Task: estimate the DFT-r2SCAN result for Mo2WPt6Cu3 (Cmmm) (-1% biaxial strain in the (001) plane).
Answer: volume 14 A^3/atom

Q: What does DFT-r2SCAN give for RhV₇ (No. 139)?
A: The volume is 13 A^3/atom.

Task: estimate the DFT-HSE06 result for Ca2Ni2O5 (P4/mmm) (+2.4% biaxial strain in the (110) plane).
Answer: volume 11 A^3/atom

In experiments on unstrained MoGe2 (Pnma), the volume is 15.65 Å³/atom (diffraction).
Q: What does DFT-r2SCAN give for β-MoGe2 (I4/mmm) (+3% uniaxial strain along [100])?
A: The volume is 15 A^3/atom.